According to DFT-r2SCAN, a Si substitutional on P (site 3 of 4) in As2In7P4Sb (Cm, no. 8) (1-in-12 replacement) has a lattice parameter a of 7.403 angstrom, a lattice constant b of 4.275 angstrom, a c lattice constant of 24.76 angstrom, an average distance from the dopant site to its 4 nearest neighbors of 2.572 angstrom and a relative change in volume per atom of 0.151 %.
According to DFT-HSE06, YS2 (P-1) has a lattice parameter a of 8.796 angstrom, a lattice constant b of 4.296 angstrom, a c lattice constant of 7.285 angstrom, a density ρ of 3.710 g/cm³, an average nearest-neighbor distance of 2.505 angstrom and a mean S NN distance of 2.394 angstrom. In the lab, YS2 (phase not stated) shows a density of 4.25 g/cm³.
According to DFT-r2SCAN, a Pt substitutional on Rh in PdRh2Sb (I4/mmm, no. 139) (1-in-16 replacement) has a lattice parameter a of 4.159 angstrom, a c lattice constant of 7.165 angstrom, an average distance from the dopant site to its 12 nearest neighbors of 2.825 angstrom and a relative change in volume per atom of 0.393 %.
At the DFT-r2SCAN level, Cl2CoO2Sr2 (I4/mmm, no. 139) shows a lattice parameter a of 4.039 angstrom and a c lattice constant of 15.25 angstrom. In experiments on it, a = 4.063, c = 15.125 Å (powder X-ray diffraction).
According to DFT-r2SCAN, an O substitutional on F (site 1 of 3) in CaF5Ti (C2/c, no. 15) (1-in-20 replacement) has a lattice parameter a of 9.060 angstrom, a lattice constant b of 6.548 angstrom, a c lattice constant of 7.629 angstrom, an average distance from the dopant site to its 2 nearest neighbors of 1.821 angstrom and a relative change in volume per atom of -1.586 %.
At the DFT-r2SCAN level, Hf4Zr2C5 (R-3m) shows a lattice parameter a of 3.637 angstrom and a c lattice constant of 42.33 angstrom.
According to DFT-PBEsol, Mn substituting for Mo (next to 2 Cu, 8 Mo and 4 Ru) in Mo2RuCu (P4mm) (1 in 16) has a lattice parameter a of 3.152 angstrom, a c lattice constant of 5.577 angstrom, an average distance from the dopant site to its 14 nearest neighbors of 2.805 angstrom and a relative change in volume per atom of -0.762 %.
At the DFT-PBEsol level, gadolinium disulfide (P21/c, no. 14) shows a lattice parameter a of 7.864 angstrom, a lattice constant b of 3.879 angstrom, a c lattice constant of 7.765 angstrom, a density ρ of 6.208 g/cm³, an average nearest-neighbor distance of 2.557 angstrom and a cell angle beta (conventional cell) of 90.01 °. When GdS2 (P21/c) is measured, a = 7.926 Å (diffraction, on the paper's own axes). When GdS2 (phase not stated) is measured, the density is 5.98 g/cm³ (x-ray).
According to DFT-r2SCAN, Si substituting for Al in Ta2AlC MAX phase (P63/mmc) (1 in 8) has a lattice parameter a of 3.082 angstrom, a c lattice constant of 13.81 angstrom, an average distance from the dopant site to its 12 nearest neighbors of 2.939 angstrom and a relative change in volume per atom of -0.612 %.
According to DFT-r2SCAN, a Sb substitutional on S in Ba3Cr2S6 (R-3c, no. 167) (1-in-24 replacement) (remark: not the ground state) has a lattice parameter a of 11.96 angstrom, a c lattice constant of 12.97 angstrom, an average distance from the dopant site to its 2 nearest neighbors of 2.658 angstrom and a relative change in volume per atom of 1.525 %.
At the DFT-r2SCAN level, Pb substituting for In (site 2 of 2) in CdIn2Se4 (Fmm2) (1 in 8) shows a lattice parameter a of 8.311 angstrom, a lattice constant b of 8.317 angstrom, a c lattice constant of 24.06 angstrom, an average distance from the dopant site to its 4 nearest neighbors of 2.793 angstrom and a relative change in volume per atom of 1.556 %.
According to DFT-r2SCAN, a Ge substitutional on Ga (site 1 of 2) in As7Ga2In5 (R3m, no. 160) (doped with 16.7% germanium) has a lattice parameter a of 4.250 angstrom, a c lattice constant of 72.62 angstrom and a relative change in volume per atom of 0.657 %.